Relaxed structures from a DFT study of interstitial Ag in BeO (P63mc)

They can include metastable forms and reference structures, such as a clean host or a free molecule. Learned potentials proposed many of the starting structures, and made any amorphous part.

A periodic cell (AgBe52O52, net moment 1 μB), relaxed in DD-RSH-CAM:
105
Lattice="6.7271 6.991 0 -2.6908 9.3213 0 4.0363 2.3303 8.741" pbc="T T T"
Be 1.326 3.877 0.018
Be 2.668 6.243 0.029
Be 5.386 6.216 0.028
Be 0.004 10.819 0.039
Be 5.354 10.865 0.006
Be 1.358 13.17 0.027
Be -0.056 6.238 0.053
O 4.027 3.841 1.62
O 2.647 6.236 1.623
O 5.368 6.206 1.64
O -1.329 8.547 1.575
O 1.331 8.536 1.629
O 6.75 8.549 1.589
O 3.98 8.562 1.566
O 0.001 10.842 1.647
O 2.667 10.861 1.626
O 5.362 10.855 1.644
O 4.01 13.141 1.57
O 1.338 3.884 1.656
O -0.05 6.216 1.671
Be 3.941 5.385 2.132
Be 5.351 7.843 2.092
Be -1.347 10.081 2.121
Be 4.086 14.689 2.09
Be 2.675 3.077 2.182
Be 1.309 5.44 2.189
Be -0.005 7.765 2.172
Be 2.677 7.772 2.162
Be 1.339 10.08 2.18
Be 4.007 10.095 2.174
Be 6.72 10.097 2.166
Be 2.673 12.411 2.161
Be 5.349 12.402 2.19
O 5.322 8.215 3.596
O 4.402 14.478 3.593
O 3.615 5.201 3.66
O 2.638 3.014 3.832
O 1.247 5.439 3.834
O 8.087 7.748 3.761
O 0.062 7.773 3.83
O 2.689 7.768 3.814
O 1.335 10.088 3.831
O 6.761 10.122 3.825
O 3.959 10.166 3.829
O 5.385 12.329 3.837
O 2.657 12.436 3.814
Ag 5.293 6.158 4.25
Be 6.704 8.563 4.176
Be 5.4 15.485 4.186
Be 3.952 3.834 4.328
Be 1.334 3.882 4.348
Be 2.601 6.184 4.327
Be 4.009 8.614 4.312
Be -0.02 10.834 4.339
Be 5.372 10.833 4.346
Be 4.069 13.145 4.314
Be 6.681 13.188 4.347
Be 1.362 8.54 4.351
Be 2.654 10.902 4.351
Be 6.648 6.946 5.668
O 4.028 3.902 6.015
O 2.69 6.209 6.01
O 1.327 8.539 6.015
O 9.421 8.541 6.025
O 4.013 8.551 6.03
O 5.377 10.839 6.013
O 2.671 10.877 6.014
O 8.063 10.864 6.016
O 4.033 13.18 6.029
O 6.698 13.205 6.011
O 6.725 8.469 6.084
O 5.315 15.564 6.08
Be 2.693 3.12 6.547
O 5.469 6.268 6.503
Be 2.669 7.758 6.542
Be 1.35 10.092 6.55
Be 4.011 10.105 6.545
Be 2.67 12.419 6.537
Be 5.378 12.393 6.545
Be 8.062 12.429 6.537
Be 6.735 14.735 6.55
Be 4.014 5.436 6.613
Be 6.72 10.111 6.55
Be 8.185 7.83 6.68
Be 5.228 7.852 6.769
Be 4.03 14.584 6.764
O 3.994 5.423 8.243
O 2.682 7.756 8.19
O 8.069 7.764 8.248
O 4.018 10.096 8.189
O 6.713 10.094 8.174
O 9.406 10.089 8.188
O 2.685 12.426 8.179
O 5.375 12.4 8.193
O 8.054 12.43 8.176
O 6.714 14.739 8.173
O 8.059 17.078 8.189
O 6.758 5.369 8.319
O 5.336 7.83 8.326
Be 4.03 3.876 8.723
Be 2.683 10.875 8.703
Be 5.368 10.861 8.73
Be 8.049 10.881 8.702
Be 6.713 13.186 8.727
Be 8.058 15.507 8.706

A periodic cell (AgBe52O52, charge -1), relaxed in DD-RSH-CAM:
105
Lattice="6.7271 6.991 0 -2.6908 9.3213 0 4.0363 2.3303 8.741" pbc="T T T"
Be 1.323 3.878 0.011
Be 2.665 6.25 0.047
Be 5.387 6.219 0.026
Be 0.014 10.826 0.028
Be 5.357 10.862 0.013
Be 1.362 13.171 0.035
Be -0.057 6.24 0.063
O -1.329 8.554 1.533
O 3.956 8.565 1.54
O 4.005 13.113 1.532
O 4.029 3.847 1.632
O 2.643 6.237 1.642
O 5.371 6.209 1.624
O 1.315 8.535 1.64
O 6.754 8.546 1.555
O 0.022 10.853 1.621
O 2.668 10.855 1.632
O 1.332 3.88 1.666
O -0.058 6.217 1.681
O 5.364 10.85 1.651
Be 5.338 7.851 2.05
Be 4.089 14.67 2.032
Be 3.951 5.396 2.141
Be -1.327 10.093 2.065
Be 2.676 3.083 2.181
Be 1.302 5.436 2.201
Be -0.035 7.769 2.208
Be 2.663 7.775 2.165
Be 1.338 10.081 2.18
Be 4.013 10.086 2.182
Be 6.718 10.074 2.191
Be 2.676 12.408 2.156
Be 5.346 12.404 2.204
O 5.272 8.268 3.504
O 4.444 14.396 3.476
O 8.147 7.787 3.649
O 3.653 5.23 3.677
O 2.656 3.032 3.833
O 1.251 5.437 3.843
O 0.033 7.788 3.848
O 2.674 7.772 3.817
O 1.34 10.096 3.83
O 6.768 10.077 3.844
O 3.95 10.174 3.837
O 2.662 12.434 3.811
O 5.4 12.297 3.85
Be 6.681 8.377 4.132
Be 5.183 15.573 4.136
Ag 5.351 6.174 4.238
Be 3.965 3.849 4.329
Be 2.607 6.187 4.331
Be 4.004 8.614 4.295
Be -0.019 10.841 4.317
Be 4.084 13.141 4.29
Be 6.675 13.211 4.347
Be 1.323 3.862 4.351
Be 1.329 8.54 4.354
Be 5.394 10.802 4.351
Be 2.655 10.903 4.354
Be 6.677 6.952 5.695
O 4.032 3.905 6.014
O 2.694 6.213 6.011
O 1.327 8.542 6.022
O 9.411 8.538 6.026
O 4.022 8.551 6.032
O 5.382 10.833 6.021
O 2.672 10.882 6.015
O 8.062 10.864 6.021
O 4.044 13.188 6.029
O 6.702 13.209 6.016
O 6.73 8.47 6.222
O 5.325 15.574 6.247
Be 2.69 3.118 6.538
Be 2.677 7.762 6.535
Be 1.343 10.094 6.541
Be 4.019 10.1 6.54
Be 2.681 12.431 6.526
Be 5.384 12.393 6.538
Be 8.062 12.432 6.532
Be 4.037 5.452 6.61
O 5.471 6.273 6.562
Be 6.72 10.085 6.561
Be 6.713 14.749 6.56
Be 8.177 7.826 6.734
Be 5.254 7.854 6.789
Be 4.048 14.607 6.781
O 3.985 5.423 8.243
O 2.69 7.752 8.186
O 4.02 10.095 8.184
O 6.705 10.105 8.193
O 9.404 10.091 8.181
O 2.689 12.432 8.164
O 5.38 12.399 8.191
O 8.057 12.433 8.173
O 6.723 14.726 8.192
O 8.059 17.075 8.18
O 6.759 5.368 8.343
O 8.076 7.776 8.302
O 5.329 7.838 8.357
Be 4.029 3.882 8.705
Be 2.688 10.878 8.681
Be 5.363 10.864 8.739
Be 8.038 10.886 8.693
Be 6.717 13.183 8.732
Be 8.061 15.489 8.69

A periodic cell (AgBe52O52, charge -2, net moment 1 μB), relaxed in DD-RSH-CAM with forces of up to 0.11 eV/Å left:
105
Lattice="6.7271 6.991 0 -2.6908 9.3213 0 4.0363 2.3303 8.741" pbc="T T T"
Be -0.014 1.618 0
Be 1.393 8.58 0.03
Be -0.036 10.821 -0.001
Be 2.656 10.969 0.006
Ag 5.519 5.993 0.111
Be 2.629 6.079 0.083
Be 4.044 8.91 0.19
O 1.358 3.892 1.656
O 4.034 3.879 1.666
O -0.004 6.225 1.657
O 2.677 6.209 1.706
O -1.336 8.524 1.658
O 6.728 8.545 1.666
O 1.358 8.555 1.675
O -0.001 10.853 1.656
O 2.693 10.907 1.665
O 5.395 10.885 1.663
O 4.055 13.206 1.663
O 4.037 8.632 1.75
Be 2.701 3.098 2.179
Be 1.336 5.451 2.194
O 5.396 6.202 2.196
Be 0.008 7.774 2.195
Be 2.702 7.778 2.208
Be -1.35 10.075 2.184
Be 1.361 10.102 2.185
Be 6.739 10.098 2.182
Be 5.392 12.438 2.199
Be 2.693 12.455 2.194
Be 4.028 5.427 2.296
Be 5.383 7.776 2.283
Be 4.048 10.159 2.257
Be 4.068 14.743 2.32
O 2.697 3.09 3.804
O 1.342 5.472 3.804
O 8.076 7.745 3.811
O 0.031 7.764 3.821
O 2.72 7.763 3.845
O 1.396 10.081 3.793
O 6.748 10.111 3.804
O 2.702 12.438 3.839
O 5.403 12.423 3.846
O 3.977 5.393 3.931
O 5.374 7.83 3.904
O 4.063 10.13 3.865
O 4.103 14.705 3.929
Be 1.359 3.923 4.299
Be 5.391 6.205 4.34
Be 0.034 10.831 4.324
Be 4.026 3.858 4.418
Be 2.689 6.211 4.404
Be 1.369 8.527 4.354
Be 6.734 8.543 4.357
Be 4.049 8.567 4.41
Be 2.718 10.891 4.368
Be 5.425 10.879 4.406
Be 4.058 13.185 4.421
Be 6.734 13.217 4.377
Be 5.41 15.516 4.434
O 6.663 8.54 5.922
O 0.148 10.793 5.874
O 8.085 11.024 5.862
O 4.062 3.862 6.025
O 2.71 6.225 6.04
O 5.394 6.203 6.024
O 1.38 8.483 5.968
O 4.039 8.554 6.042
O 2.769 10.876 5.975
O 5.431 10.884 6.025
O 4.044 13.159 6.042
O 6.737 13.208 6.015
O 5.406 15.408 5.984
Be 5.403 7.758 6.541
Be 1.453 10.038 6.473
Be 6.975 10.013 6.503
Be 9.256 10.029 6.493
Be 8.078 12.478 6.537
Be 4.076 14.749 6.547
Be 6.714 14.774 6.532
Be 4.059 5.411 6.554
Be 2.715 7.763 6.561
Be 4.113 10.113 6.559
Be 2.685 12.405 6.553
Be 5.407 12.412 6.563
Be 8.088 8.186 6.702
Be 8.201 9.629 8.021
O 1.795 9.842 8.011
O 7.616 7.454 8.067
O 6.671 5.309 8.221
O 4.097 5.493 8.218
O 2.753 7.709 8.216
O 5.31 7.788 8.226
O 4.167 10.119 8.223
O 9.325 10.678 8.161
O 2.66 12.383 8.211
O 5.389 12.447 8.232
O 8.017 12.622 8.233
O 6.722 14.801 8.205
O 6.791 10.218 8.337
Be 5.402 6.217 8.728
Be 4.041 8.558 8.739
Be 2.778 10.825 8.709
Be 9.466 13.228 8.739
Be 5.297 15.457 8.706
Be 8.161 15.476 8.703

A periodic cell (AgBe52O52, charge -5), relaxed in DD-RSH-CAM:
105
Lattice="6.7271 6.991 0 -2.6908 9.3213 0 4.0363 2.3303 8.741" pbc="T T T"
Be 2.704 6.248 0.041
Be 5.434 6.241 0.017
Be -1.322 8.539 0.01
Be 1.375 8.589 0.025
Be 0.016 10.892 0.043
Be 2.758 10.885 0.045
Be 0.056 1.554 0.109
Be 1.381 3.884 0.099
Be 0.003 6.217 0.108
Be 4.073 8.566 0.089
Be 1.337 13.222 0.068
Be 4.059 13.194 0.119
O 4.033 3.876 1.648
O 5.454 6.266 1.606
O -1.338 8.582 1.635
O 1.421 3.919 1.71
O 2.735 6.24 1.666
O 0.078 6.316 1.699
O 4.087 8.532 1.72
O 1.381 8.605 1.652
O 0.01 10.904 1.683
O 2.704 10.918 1.701
O 6.769 8.521 1.76
O 3.992 13.28 1.752
O 5.428 10.878 1.928
Be 4.139 5.438 2.149
Be 2.716 3.148 2.25
Be 1.357 5.455 2.182
Be 0.011 7.849 2.163
Be 2.74 7.799 2.219
Be 5.426 7.775 2.23
Be -1.315 10.124 2.243
Be 4.092 10.148 2.22
Be 6.747 10.136 2.231
Be 5.4 12.432 2.173
Be 4.05 14.793 2.245
Be 1.384 10.153 2.259
Be 2.703 12.457 2.301
O 4.476 5.311 3.582
O 1.151 5.363 3.687
O -0.121 7.94 3.708
O 5.449 7.782 3.847
O 2.751 7.853 3.782
O 1.354 10.23 3.84
O 2.683 3.157 3.858
O 8.097 7.849 3.884
O 4.052 10.128 3.861
O 6.751 10.109 3.92
O 2.803 12.377 3.868
O 5.368 12.504 3.853
O 4.133 14.825 3.878
Be 5.437 6.212 4.341
Be 4.104 8.603 4.348
Be 5.404 10.961 4.338
Be 6.728 13.408 4.349
Be 1.361 3.958 4.434
Be 6.755 8.606 4.421
Be 0.059 10.949 4.412
Be 2.7 10.898 4.38
Be 4.034 13.218 4.386
Be 5.375 15.636 4.402
Be 3.803 4.218 4.486
Be 2.12 6.377 4.472
Be 1.257 8.216 4.482
O 2.963 5.344 5.156
O 4.409 8.792 5.902
Be 7.745 13.924 5.922
O 5.36 6.236 6.01
O 0.932 8.688 6.002
O 6.261 13.584 5.97
O 4.129 3.728 6.114
O 6.784 8.628 6.079
O 9.417 8.619 6.08
O 2.72 10.821 6.066
O 8.08 10.836 6.094
O 5.431 11.028 6.058
O 3.938 13.232 6.077
O 5.184 15.723 6.088
Be 3.91 5.344 6.383
Be 1.977 5.401 6.549
Be 4.127 10.169 6.548
Be 2.725 3.184 6.64
Ag 2.961 7.522 6.571
Be 5.455 7.814 6.559
Be 8.068 7.892 6.599
Be 1.308 10.104 6.563
Be 6.755 10.195 6.595
Be 2.704 12.378 6.596
Be 5.323 12.545 6.581
Be 3.937 14.795 6.576
Be 6.411 14.99 6.7
O 6.751 5.453 8.239
O 5.417 7.783 8.248
O 4.076 10.114 8.228
O 5.391 12.471 8.245
O 8.098 17.087 8.225
Be 2.792 6.076 8.281
O 8.094 7.809 8.257
O 6.736 10.118 8.261
O 9.456 10.104 8.289
O 2.738 12.4 8.268
O 6.691 14.819 8.291
O 8.063 12.375 8.466
O 4.197 5.372 8.585
O 2.706 7.775 8.726

A periodic cell (AgBe52O52, charge +3, net moment 2 μB), relaxed in DD-RSH-CAM with forces of up to 0.11 eV/Å left:
105
Lattice="6.7271 6.991 0 -2.6908 9.3213 0 4.0363 2.3303 8.741" pbc="T T T"
O -0.931 8.853 1.527
O 1.354 3.926 1.644
O -0.054 6.26 1.637
O 2.624 6.252 1.622
O 5.108 6.388 1.561
O 1.438 8.554 1.64
O 4.059 8.577 1.641
O 6.765 8.553 1.642
O 2.671 10.797 1.618
O 5.417 10.836 1.636
O 0.077 11.008 1.645
O 3.973 12.834 1.555
O 4.077 3.942 1.656
Ag 4.216 14.753 1.842
Be 3.866 5.476 2.071
Be 2.614 12.263 2.051
Be 2.687 3.169 2.178
Be 1.303 5.467 2.165
Be 0.137 7.825 2.171
Be 2.724 7.806 2.175
Be 5.392 7.918 2.202
Be 1.349 10.091 2.163
Be 4.048 10.105 2.167
Be 6.758 10.11 2.17
Be -1.235 10.249 2.175
Be 5.428 12.33 2.179
Be 2.677 13.974 3.461
O 2.667 3.12 3.843
O 4.107 5.417 3.801
O 1.36 5.465 3.819
O 0.006 7.795 3.822
O 2.712 7.783 3.832
O 5.399 7.822 3.832
O 8.088 7.785 3.83
O 1.354 10.123 3.837
O 4.034 10.134 3.827
O 6.74 10.115 3.822
O 5.412 12.428 3.823
O 2.68 12.508 3.82
O 3.942 14.711 3.928
Be 1.319 3.911 4.371
Be 2.628 6.276 4.387
Be 1.363 8.567 4.363
Be 4.032 8.592 4.375
Be 6.757 8.594 4.377
Be 2.697 10.827 4.383
Be 0.002 10.883 4.374
Be 5.408 10.863 4.37
Be 6.756 13.223 4.365
Be 5.479 15.609 4.405
Be 3.87 3.815 4.501
Be 5.368 6.421 4.506
Be 4.197 13.106 4.509
O 4.031 3.907 6.035
O 2.706 6.232 5.992
O 5.381 6.26 6.047
O 1.355 8.573 6.022
O 4.047 8.572 6.002
O 6.737 8.57 6.009
O 9.436 8.562 6.036
O 2.695 10.903 6.014
O 5.398 10.894 6
O 8.082 10.899 6.005
O 4.064 13.213 6.043
O 6.739 13.221 5.999
O 5.386 15.557 5.998
Be 2.716 7.785 6.533
Be 8.062 7.791 6.532
Be 1.363 10.117 6.46
Be 4.072 10.114 6.536
Be 6.743 10.124 6.542
Be 8.082 12.446 6.542
Be 6.727 14.76 6.525
Be 2.674 3.139 6.564
Be 4.033 5.473 6.579
Be 5.387 7.824 6.577
Be 5.418 12.425 6.574
Be 2.703 12.461 6.559
Be 4.05 14.79 6.568
O 4.051 5.46 8.198
O 6.743 5.484 8.193
O 2.709 7.768 8.168
O 5.378 7.801 8.2
O 8.064 7.786 8.17
O 4.082 10.117 8.163
O 6.754 10.121 8.185
O 9.434 10.135 8.181
O 5.391 12.437 8.196
O 8.086 12.446 8.185
O 2.72 12.5 8.161
O 6.704 14.753 8.158
O 8.094 17.105 8.385
Be 9.353 8.612 8.609
Be 8.067 15.413 8.633
Be 4.062 3.919 8.721
Be 5.387 6.25 8.729
Be 4.035 8.571 8.711
Be 6.7 8.584 8.694
Be 5.429 10.89 8.722
Be 8.083 10.907 8.716
Be 2.88 11.014 8.671
Be 6.729 13.179 8.694
Be 9.437 13.201 8.719
Be 4.074 13.269 8.727
Be 5.386 15.562 8.677

A periodic cell (AgBe52O52, charge -4, net moment 1 μB), relaxed in HSE06 with forces of up to 0.18 eV/Å left:
105
Lattice="6.7271 6.991 0 -2.6908 9.3213 0 4.0363 2.3303 8.741" pbc="T T T"
Be 2.699 6.249 0.036
Be 5.423 6.253 0.015
Be -1.325 8.538 0.029
Be 1.367 8.58 0.031
Be 0.043 1.561 0.075
Be 1.359 3.883 0.061
Be -0.005 6.224 0.103
Be 4.054 8.579 0.076
Be 0.01 10.89 0.054
Be 2.721 10.891 0.071
Be 1.323 13.228 0.07
Be 4.032 13.215 0.138
O 4.018 3.877 1.648
O 5.452 6.279 1.599
O 1.386 3.9 1.679
O 2.728 6.235 1.661
O 0.063 6.305 1.701
O 4.077 8.543 1.712
O 6.768 8.55 1.725
O -1.34 8.576 1.655
O 1.375 8.593 1.661
O 0.012 10.896 1.697
O 2.685 10.919 1.724
O 3.976 13.276 1.773
O 5.421 10.874 1.881
Be 4.132 5.445 2.141
Be 2.704 3.142 2.238
Be 1.352 5.45 2.164
Be 0.009 7.83 2.179
Be 2.738 7.79 2.206
Be 5.423 7.787 2.212
Be -1.324 10.123 2.235
Be 4.083 10.148 2.213
Be 6.735 10.136 2.238
Be 5.391 12.432 2.17
Be 1.375 10.133 2.253
Be 2.677 12.466 2.316
Be 4.037 14.794 2.258
O 4.483 5.316 3.572
O 1.177 5.377 3.685
O -0.087 7.902 3.745
O 2.751 7.848 3.783
O 5.457 7.785 3.836
O 2.695 3.137 3.853
O 8.1 7.835 3.88
O 1.353 10.13 3.876
O 4.051 10.133 3.862
O 6.755 10.113 3.915
O 2.751 12.379 3.902
O 5.372 12.496 3.87
O 4.14 14.814 3.89
Be 5.44 6.217 4.339
Be 4.119 8.598 4.341
Be 1.37 3.949 4.412
Be 1.292 8.432 4.415
Be 6.758 8.601 4.42
Be 0.044 10.934 4.415
Be 2.708 10.885 4.402
Be 5.403 10.952 4.357
Be 4.026 13.218 4.398
Be 6.738 13.345 4.354
Be 5.384 15.619 4.41
Be 3.861 4.181 4.483
Be 2.175 6.398 4.474
O 3.01 5.336 5.168
O 4.405 8.789 5.901
Be 7.785 14.017 5.914
O 5.375 6.237 6.014
O 0.957 8.68 6.023
O 6.341 13.544 6.04
O 6.794 8.632 6.075
O 9.418 8.609 6.074
O 2.721 10.811 6.075
O 8.083 10.868 6.082
O 5.434 11.025 6.063
O 3.958 13.228 6.08
O 5.2 15.704 6.082
O 4.134 3.728 6.159
Be 1.991 5.397 6.411
Be 3.985 5.359 6.453
Be 2.725 3.155 6.629
Ag 2.998 7.5 6.565
Be 5.465 7.816 6.56
Be 8.07 7.883 6.601
Be 1.318 10.11 6.591
Be 4.13 10.164 6.562
Be 6.753 10.199 6.595
Be 2.718 12.368 6.618
Be 5.333 12.534 6.607
Be 3.95 14.785 6.58
Be 6.41 14.983 6.728
O 6.743 5.45 8.237
O 5.408 7.785 8.24
O 4.068 10.109 8.231
O 8.091 17.096 8.237
Be 2.704 6.156 8.318
O 8.088 7.807 8.252
O 6.732 10.12 8.253
O 9.437 10.118 8.271
O 2.736 12.401 8.279
O 5.377 12.463 8.264
O 6.689 14.818 8.302
O 4.165 5.378 8.41
O 8.024 12.399 8.45
O 2.676 7.794 8.729

A periodic cell (AgBe52O52, charge -3), relaxed in HSE06 with forces of up to 0.13 eV/Å left:
105
Lattice="6.7271 6.991 0 -2.6908 9.3213 0 4.0363 2.3303 8.741" pbc="T T T"
Be 0.022 1.563 0.038
Be 1.332 3.882 0.013
O -1.37 5.527 0.022
Be 2.698 6.258 0.027
Be 5.411 6.262 0.006
Be -1.328 8.545 0.036
Be 1.364 8.586 0.04
Be 5.343 10.881 0.031
Be 0.004 6.262 0.111
Be 4.035 8.589 0.079
Be 0.002 10.891 0.053
Be 2.705 10.901 0.079
Be 1.31 13.238 0.065
Be 4.008 13.257 0.156
O 1.359 3.88 1.632
O 4.005 3.883 1.644
O 5.453 6.284 1.591
O 2.727 6.239 1.651
O 0.073 6.307 1.713
O 4.062 8.536 1.728
O -1.335 8.573 1.668
O 1.375 8.596 1.675
O 6.756 8.561 1.694
O 0.005 10.898 1.691
O 2.675 10.935 1.738
O 5.415 10.864 1.775
O 3.967 13.282 1.794
Be 1.366 5.438 2.126
Be 4.13 5.452 2.13
Be 2.695 3.138 2.214
Be 0.018 7.827 2.197
Be 2.724 7.782 2.219
Be 5.415 7.784 2.207
Be -1.33 10.122 2.22
Be 1.366 10.145 2.235
Be 4.05 10.132 2.21
Be 6.74 10.118 2.227
Be 5.394 12.465 2.167
Be 2.662 12.48 2.324
Be 4.035 14.802 2.265
O 1.231 5.348 3.646
O 4.481 5.326 3.564
O 2.696 3.13 3.837
O 2.708 7.842 3.822
O 5.45 7.784 3.834
O -0.036 7.865 3.782
O 4.062 10.132 3.849
O 8.101 7.824 3.868
O 1.353 10.139 3.869
O 6.74 10.107 3.879
O 2.742 12.394 3.918
O 5.401 12.476 3.866
O 4.155 14.807 3.895
Be 5.45 6.216 4.332
Be 6.798 13.28 4.348
Be 1.367 3.913 4.361
Be 1.304 8.565 4.369
Be 4.108 8.585 4.362
Be 6.753 8.589 4.408
Be 0.032 10.935 4.404
Be 2.72 10.895 4.405
Be 5.402 10.941 4.383
Be 4.042 13.217 4.4
Be 5.404 15.604 4.413
Be 3.897 4.156 4.464
Be 2.219 6.369 4.462
O 3.057 5.31 5.195
O 4.368 8.757 5.921
Be 7.812 14.041 5.93
O 5.392 6.233 6.013
O 0.996 8.663 5.984
O 6.791 8.633 6.061
O 9.42 8.598 6.063
O 2.727 10.808 6.069
O 8.084 10.88 6.051
O 5.434 11.013 6.062
O 3.977 13.223 6.076
O 6.395 13.524 6.139
O 5.221 15.694 6.076
O 4.139 3.718 6.189
Be 1.92 5.394 6.215
Be 4.059 5.354 6.471
Be 2.727 3.121 6.614
Be 5.468 7.821 6.553
Be 8.067 7.876 6.594
Be 1.331 10.104 6.584
Be 4.125 10.148 6.569
Be 6.752 10.197 6.591
Be 2.733 12.359 6.623
Be 5.34 12.527 6.63
Be 3.973 14.78 6.574
Ag 2.992 7.416 6.665
Be 6.421 14.983 6.744
O 6.725 5.451 8.227
O 5.397 7.793 8.233
O 8.078 7.812 8.242
O 4.067 10.121 8.236
O 6.728 10.131 8.244
O 8.084 17.109 8.229
O 4.083 5.403 8.3
O 9.415 10.129 8.253
O 2.728 12.409 8.282
O 5.369 12.463 8.28
O 6.691 14.84 8.315
O 8.024 12.422 8.504

A periodic cell (AgBe52O52, charge +1), relaxed in HSE06 with forces of up to 0.26 eV/Å left:
105
Lattice="6.7271 6.991 0 -2.6908 9.3213 0 4.0363 2.3303 8.741" pbc="T T T"
Be -0.007 6.223 0.036
Be 2.692 6.236 0.026
Be 5.384 6.194 -0.001
Be 1.348 8.535 0.001
Be 0.032 10.849 0.011
Be 2.692 10.855 0.005
Be 5.365 10.864 0.037
Be 1.379 13.175 0.023
O 2.677 6.236 1.632
O -1.314 8.545 1.604
O 6.767 8.528 1.633
O 4.011 8.565 1.623
O 4.04 13.148 1.617
O 1.364 13.16 1.628
O 1.356 3.878 1.666
O -0.023 6.216 1.675
O 5.418 6.219 1.715
O 1.353 8.534 1.656
O 0.031 10.849 1.657
O 2.691 10.86 1.661
O 5.379 10.862 1.681
Be 5.339 7.858 2.042
Be 4.108 14.653 2.03
Be 3.946 5.368 2.147
Be -1.277 10.105 2.05
Be 2.69 3.087 2.186
Be 1.331 5.433 2.188
Be 0.033 7.753 2.19
Be 2.692 7.756 2.182
Be 1.367 10.075 2.195
Be 4.027 10.108 2.197
Be 6.742 10.114 2.184
Be 2.682 12.404 2.183
Be 5.384 12.405 2.199
Be 6.646 6.926 3.457
O 3.574 5.143 3.641
O 5.502 7.987 3.694
O 4.304 14.726 3.682
O 2.611 2.967 3.846
O 1.237 5.429 3.844
O 2.739 7.738 3.835
O 7.984 7.679 3.821
O 4.02 10.101 3.848
O 6.732 10.158 3.849
O 2.67 12.433 3.839
O 5.348 12.421 3.847
O 0.09 7.749 3.853
O 1.345 10.068 3.851
Be 3.925 3.778 4.357
Be 1.34 3.893 4.38
Be 2.579 6.155 4.353
Be 1.411 8.52 4.39
Be 4.044 8.561 4.374
Be 0.01 10.817 4.396
Be 2.685 10.872 4.383
Be 5.361 10.894 4.38
Be 4.032 13.179 4.375
Be 6.697 13.177 4.388
Be 6.726 8.732 4.466
Be 5.557 15.418 4.466
Ag 5.081 6.018 4.625
O 4.011 3.862 6.044
O 2.684 6.188 6.037
O 1.373 8.526 6.034
O 4.067 8.524 6.021
O 9.408 8.504 6.027
O 2.689 10.867 6.028
O 5.377 10.873 6.023
O 8.073 10.866 6.034
O 4.029 13.222 6.022
O 6.719 13.195 6.031
O 6.729 8.552 6.052
O 5.4 15.509 6.053
Be 2.678 3.082 6.568
O 5.415 6.225 6.572
Be 2.716 7.739 6.564
Be 8.074 7.75 6.591
Be 1.354 10.077 6.564
Be 4.042 10.089 6.556
Be 6.725 10.119 6.582
Be 2.683 12.428 6.552
Be 5.379 12.422 6.563
Be 8.067 12.42 6.57
Be 6.761 14.73 6.585
Be 4.002 5.41 6.704
Be 5.389 7.797 6.699
Be 4.071 14.734 6.694
O 2.712 7.749 8.211
O 8.076 7.753 8.231
O 4.04 10.092 8.2
O 6.73 10.107 8.206
O 9.412 10.07 8.226
O 2.702 12.425 8.202
O 5.389 12.408 8.207
O 8.068 12.422 8.213
O 6.751 14.734 8.207
O 8.076 17.073 8.219
O 3.985 5.396 8.311
O 6.793 5.389 8.306
O 5.382 7.829 8.313
Be 4.04 3.86 8.736
Be 5.393 6.211 8.727
Be 2.711 10.869 8.694
Be 8.058 10.881 8.72
Be 8.089 15.495 8.714

A periodic cell (AgBe52O52, charge -4, net moment 1 μB), relaxed in DD-RSH-CAM with forces of up to 0.15 eV/Å left:
105
Lattice="6.7271 6.991 0 -2.6908 9.3213 0 4.0363 2.3303 8.741" pbc="T T T"
Be 2.7 6.25 0.037
Be 5.423 6.252 0.019
Be -1.327 8.542 0.025
Be 1.367 8.585 0.032
Be 0.041 1.566 0.077
Be 1.354 3.882 0.064
Be -0.008 6.227 0.107
Be 4.055 8.579 0.086
Be 0.007 10.891 0.053
Be 2.719 10.89 0.08
Be 1.322 13.227 0.071
Be 4.035 13.214 0.14
O 4.018 3.877 1.648
O 5.454 6.275 1.602
O 1.386 3.903 1.681
O 2.726 6.236 1.661
O 0.062 6.306 1.701
O 4.078 8.536 1.719
O 6.765 8.549 1.728
O -1.339 8.58 1.652
O 1.373 8.593 1.662
O 0.01 10.899 1.696
O 2.684 10.92 1.728
O 3.981 13.276 1.771
O 5.421 10.881 1.894
Be 4.135 5.442 2.14
Be 2.703 3.144 2.234
Be 1.351 5.45 2.163
Be 0.007 7.834 2.178
Be 2.738 7.791 2.212
Be 5.423 7.785 2.214
Be -1.325 10.128 2.231
Be 4.085 10.148 2.214
Be 6.732 10.138 2.234
Be 5.393 12.433 2.177
Be 1.375 10.136 2.258
Be 2.683 12.462 2.316
Be 4.043 14.793 2.253
O 4.492 5.31 3.569
O 1.174 5.376 3.683
O -0.088 7.902 3.745
O 2.748 7.846 3.788
O 5.457 7.784 3.837
O 2.689 3.145 3.852
O 8.101 7.838 3.877
O 1.349 10.148 3.872
O 4.054 10.13 3.862
O 6.752 10.108 3.914
O 2.773 12.37 3.893
O 5.375 12.498 3.873
O 4.143 14.816 3.886
Be 5.448 6.214 4.332
Be 4.122 8.603 4.344
Be 1.358 3.941 4.401
Be 1.288 8.392 4.431
Be 6.76 8.599 4.418
Be 0.048 10.936 4.412
Be 2.706 10.883 4.397
Be 5.403 10.952 4.356
Be 4.028 13.214 4.396
Be 6.73 13.348 4.351
Be 5.383 15.623 4.404
Be 3.841 4.198 4.47
Be 2.169 6.39 4.461
O 3.012 5.344 5.159
O 4.412 8.788 5.901
Be 7.774 13.999 5.927
O 5.376 6.236 6.013
O 0.961 8.672 6.03
O 6.331 13.552 6.04
O 4.129 3.733 6.149
O 6.797 8.633 6.075
O 9.423 8.607 6.077
O 2.723 10.818 6.075
O 8.094 10.863 6.076
O 5.435 11.023 6.064
O 3.958 13.229 6.08
O 5.201 15.706 6.083
Be 2.001 5.377 6.388
Be 3.996 5.354 6.419
Be 2.729 3.145 6.631
Ag 2.995 7.497 6.573
Be 5.471 7.825 6.56
Be 8.07 7.882 6.601
Be 1.321 10.107 6.588
Be 4.13 10.163 6.56
Be 6.76 10.203 6.596
Be 2.715 12.376 6.612
Be 5.332 12.535 6.605
Be 3.951 14.788 6.58
Be 6.408 14.985 6.726
O 6.74 5.451 8.237
O 5.407 7.787 8.241
O 4.068 10.113 8.234
O 8.09 17.096 8.236
O 8.088 7.809 8.252
O 6.732 10.123 8.255
O 9.438 10.116 8.272
O 2.733 12.404 8.277
O 5.374 12.467 8.264
Be 9.423 13.139 8.331
O 6.686 14.821 8.303
O 4.155 5.383 8.434
O 8.026 12.401 8.492
O 2.678 7.795 8.718
